Formula, Symmetry, System, Functional, Remark, Theoretical max. energy gap near EF [eV], Theoretical HOMO-LUMO gap [eV], measured
orthorhombic Pb2SeTe, Imma, "Sb on the Te site (site 2 of 2), doped with 12.5% antimony", SCAN0, -, 0.577, 0.000, "undoped PbSe0.5Te0.5 (alloy, Fm-3m): band gap 0.3 eV (300 K, optical gap)"
orthorhombic Bi2SrS4, Cmcm, "O on the S site (next to 4 Bi), 1 out of 16", HSE06, doubtful: the cell's symmetry or starting geometry may have kept it from a lower structure, 1.567, 1.567, -
orthorhombic CuCeCsS3, Cmcm, -, HSE06, -, 1.899, 1.899, -
monoclinic HgMgTe2, C2/c, -, r2SCAN, -, 1.856, 1.856, -